Simulation summary

When ordered RuSi₀.₇₅Ge₀.₂₅ (space group #146) (uniaxial [1-100] strain of +1.2%) is calculated with r²SCANh, the computed band gap is 0.63 eV.

We ran PET-OMat-S (machine-learned potential) on BaCaAl₄O₈ (space group #6) ((100) plane strained biaxially by -1.5%) and found that its energy relative to the unstrained cell is 4.040 meV/atom and its mean in-plane stress, positive in tension is -3.859 GPa.

When Ti4MoIr3 (space group I4/mmm) is calculated with DFT-PBEsol (remark: without LO-TO splitting), the highest zone-center phonon is 346 cm⁻¹.

When HfPoSe₄ (space group #10) is calculated with r²SCAN+rVV10, the density is 7.049 g/cm³, the mean distance to the nearest neighbour is 2.718 Å, the lattice constant a is 6.200 Å, the lattice constant b is 3.885 Å, the lattice constant c is 6.880 Å and the β of the conventional cell is 90.80 °.

We ran DFT-PBEsol on Ba₄Au₈SnBiAs₆ (space group #121) and found that its formation energy is -0.57 eV per atom.

When Pb2Zn2SeTe3 (space group P-4m2) is calculated with MACE-MPA-0 (machine-learned potential), the volume is 36.0 Å³ per atom.

When Sn₂Hg₃Se₂Te₃ (space group #12) is calculated with r²SCAN-L, the density of states within about 0.2 eV of the Fermi level is 0.315 states/eV per atom.

When CrFe₂Pd (space group #225) is calculated with DFT-PBEsol (remark: not the ground state; doubtful), the lowest optical phonon at the zone centre (negative if imaginary) is 147.8 cm⁻¹.

When CaLa2GeO6 (space group R-3) is calculated with DFT-HSE06, the bulk modulus is 127 GPa.

We ran DFT-HSE06 on K₃RbHgP₂ (space group #160) and found that its computed band gap is 1.56 eV.

When Ag₅Ge (space group #38) is calculated with PET-MAD-S 1.6 (machine-learned potential), the lowest optical phonon at the zone centre (negative if imaginary) is 46.94 cm⁻¹.

When CS₂ (carbon disulfide) (space group #62) (under 1.5 GPa pressure) is calculated with MACE-MPA-0+D3(BJ) (machine-learned potential) (remark: doubtful: it relaxed to a cell whose proportions differ from the given one's by over 8%; without LO-TO splitting), the highest zone-center phonon is 1542 cm⁻¹. Measurements on CS2 (Cmce) at ambient pressure find a highest zone-centre phonon of 1530 cm⁻¹ (ATR infrared).

We ran MACE-MPA-0 (machine-learned potential) on ordered GaAs₀.₂Sb₀.₈ (space group #82) ((110) plane strained biaxially by +1.5%) and found that its volume is 29.0 Å³ per atom.

We ran DFT-PBEsol on CdPbCl₆ (space group #148) and found that its computed band gap is 1.03 eV.

When C₄H₅N₃Se (space group #2) is calculated with PET-OMat-S+D3(BJ) (machine-learned potential), the lowest optical phonon at the zone centre (negative if imaginary) is 30.47 cm⁻¹.

When Cu₂CoTiSe₄ (space group #121) is calculated with DFT-r2SCAN, the formation energy is -0.59 eV per atom.

We ran RS-DDH on NaNbO₃ (sodium niobate) (space group #99) ([001], [110] shear strain component = +5.4%) and found that its computed smallest direct gap is 4.800 eV. When unstrained NaNbO3 (Pbcm) is measured, the smallest direct gap is 4.45 eV (295 K, spectroscopic ellipsometry).

We ran DFT-r2SCAN on Ga₄NPAs₂ (space group #115) and found that its volume is 18.8 Å³ per atom.

We ran DFT-r2SCAN on A15 Ti₃Ir (uniaxial [110] strain of +1.5%) and found that its volume is 15.6 Å³ per atom. In the lab, unstrained Ti3Ir (Pm-3n) shows a volume of 15.64 Å³/atom (diffraction).

We ran TM on V₃GeC (space group #63) (remark: doubtful: it includes the strain energy of another functional's geometry) and found that its formation energy is -0.59 eV per atom.

When monoclinic Ba₂BiTaO₆ (uniaxial [001] strain of -0.75%) is calculated with DFT-PBEsol, the onset of strong absorption (10 per μm) is 3.161 eV, the reflectance at 589 nm is 19.85 %, the refractive index at 589 nm is 2.607, the extinction coefficient at 589 nm is 0.000, the refractive index at 193 nm is 1.790 and the extinction coefficient at 193 nm is 1.327.

We ran r²SCAN+D3(BJ) on GeSb₂ (space group #55) (remark: doubtful: the gap is so narrow that the bands may be crossed or inverted) and found that its computed band gap is 0.11 eV.

We ran DFT-PBEsol on Ca₃Fe₂O₆ (space group #167) and found that its formation energy is -2.32 eV per atom.

We ran r²SCAN+rVV10 on MgIr₂O₆ (space group #65) (remark: doubtful: it includes the strain energy of another functional's geometry) and found that its formation energy is -1.37 eV per atom.

When C5FeO5 (space group C2/c) (at 2 GPa) is calculated with HSE06+D3, the volume is 13.8 Å³ per atom. In experiments on C5FeO5 (C2/c) at ambient pressure, the volume is 16.01 Å³/atom (diffraction).

When AlB₂N₃ (space group #187) is calculated with r²SCAN+rVV10, the volume is 10.5 Å³ per atom.

When cubic vanadium nitride (under 16 GPa pressure) is calculated with rSCAN, the computed band gap is 0.00 eV. Experiment gives VN (NaCl type, Fm-3m) at ambient pressure a band gap of 0 eV (a metal, no gap).

When In₃Ga₃AsSb₅ (space group #25) is calculated with DFT-PBEsol, the reflectance at 589 nm is 77.33 %, the refractive index at 589 nm is 2.528, the extinction coefficient at 589 nm is 5.672 and the extinction coefficient at 193 nm is 2.346.

When Cd3GeS3Te (space group Amm2) is calculated with revTPSS, the onset of strong absorption (10 per μm) is 2.125 eV, the reflectance at 589 nm is 32.48 %, the refractive index at 589 nm is 3.590, the extinction coefficient at 589 nm is 0.448, the refractive index at 193 nm is 1.784 and the extinction coefficient at 193 nm is 1.997.

When Li₂BaSiO₄ (lithium barium orthosilicate) (space group #121) ((100) plane strained biaxially by -1%) is calculated with DFT-PBEsol (remark: doubtful), the hole mass (harmonic mean over directions) is 1.160 m_e.

We ran r²SCAN+D3(BJ) on TaSn₂Pt₂Se₁₀ (space group #164) and found that its density of states within about 0.4 eV of the Fermi level is 0.196 states/eV per atom.

We ran DFT (LDA) on Ir7Ge2Si2 (space group P3m1) and found that its density of states within about 0.4 eV of the Fermi level is 0.574 states/eV per atom.